Computed values

LDA (VWN) predicts that PtHgSb3 (I4mm) has a computed band gap of 0.00 eV.
LDA gives an isolated sheet of TeMoO6 (remark: doubtful: the gap is so narrow that the bands may be crossed or inverted) a computed band gap of 0.11 eV.
PBEsol gives CoNi3B2 (Fmm2) (-2% strain applied along the [001] axis) a computed band gap of 0.00 eV.
In experiments on unstrained SnS2 (CdI2 type, P-3m1), the band gap is 2.22 eV (single crystal, 300 K, indirect, allowed transitions, optical absorption). HSE06@PBE predicts that 2H-tin disulfide (P-3m1) (uniaxial ε_[1-100] = -3.6%, ε_⊥ = 0) has a computed band gap of 1.92 eV.
HSE06 gives ordered Sc0.5Al0.5N (P3m1) a computed band gap of 4.53 eV.
Measurements on Ga3P2Sb (alloy, F-43m) find a band gap of 1.65 eV (film). GW (G0W0@PBEsol) predicts that Ga3P2Sb (I-4m2) has a computed band gap of 1.14 eV.
HSE06 predicts that AsGa2AlP4 (P-4m2) (constrained to the InGa2AlP4 lattice) has a computed band gap of 0.00 eV.
optB88-vdW predicts that K4ZnBiAs (R3m) (+0.5% biaxial strain in the (10-10) plane) has a computed band gap of 0.42 eV.
PBEsol gives Sr2OBr2 (Cmmm) a computed band gap of 3.15 eV.
r2SCAN+rVV10 gives CoNi3GeSi3 (Pm) (+3% (010) biaxial strain, out-of-plane dimension fixed) a computed band gap of 0.00 eV.
GFN1-xTB (tight binding) predicts that CSi2N4 (P2_1/m) (+1% strain applied along the [010] axis) has a computed band gap of 3.43 eV.
HSEsol gives scandium aluminate (R3c) a computed band gap of 6.64 eV.
HSE06@PBE predicts that LiCaGaP2 (I-4m2) has a computed band gap of 1.18 eV.
r2SCAN gives Sc2Ge2Te5 (P-3m1) a computed band gap of 0.72 eV.
r2SCAN gives Ni2GaSb (Pmn2_1) ((001) biaxial strain, ε = +1.2%) a computed band gap of 0.00 eV.
PBE0@PBE predicts that lithium hexafluoroarsenate (R-3) (-3% strain applied along the [11-20] axis) has a computed band gap of 8.39 eV.
r2SCAN gives TiAl2 (Cmmm) (+1.5% uniaxial strain along [001]) a computed band gap of 0.00 eV.
RPBE predicts that a sheet of TiSSe (-1.5% uniaxial strain in its plane, at right angles to a shortest lattice vector) has a computed band gap of 0.00 eV.
PBEsol gives PbSi11 (P3m1) a computed band gap of 0.00 eV.
LDA (VWN) predicts that WPtSe4 (P2/m) (at p = 1.5 GPa) has a computed band gap of 0.00 eV.
PBE+D3 gives ordered InP0.25As0.75 (R3m) (at p = 2 GPa) a computed band gap of 0.00 eV.
HSE06@PBE predicts that SnSi2Ge3 (Imm2) (uniaxial ε_[010] = -3%, ε_⊥ = 0) has a computed band gap of 0.69 eV.
PBEsol gives Zr4Ti3N7 (C2/m) (+2% (001) biaxial strain, out-of-plane dimension fixed) a computed band gap of 0.00 eV.
WC gives ZrNiSi4 (R-3m) (constrained to the TiNiSi4 lattice) a computed band gap of 0.00 eV.
HSE06 predicts that Pb3ZrTi2O9 (Cmm2) has a computed band gap of 3.34 eV.
r2SCAN gives TlAlSSe (R3m) ((0001) biaxial strain, ε = +0.75%) a computed band gap of 0.17 eV.
In the lab, BaTiO3 (P4mm) shows a band gap of 3.3 eV (n-type). PBEsol predicts that rhombohedral barium titanate (at p = 10 GPa) has a computed band gap of 2.08 eV.
PBEsol gives MgCd3S2Se2 (Amm2) ((010) biaxial strain, ε = +2.4%) a computed band gap of 0.88 eV.
vdW-DF-C09 gives GeSnSi4N8 (P1) a computed band gap of 2.92 eV.
Measurements on ZrSSe (alloy, P-3m1) find a band gap of 1.32 eV (optical absorption). LDA gives ZrSSe (P3m1) (remark: doubtful: the gap is so narrow that the bands may be crossed or inverted) a computed band gap of 0.08 eV.
When Zn3WN4 (Pmn21) is measured, the band gap is 4.0 eV (powder, diffuse reflectance). HSE06@PBE gives Zn3WN4 (Pmc2_1) a computed band gap of 1.93 eV.
PBEsol0 predicts that ScIn2GaO6 (R3) has a computed band gap of 4.62 eV.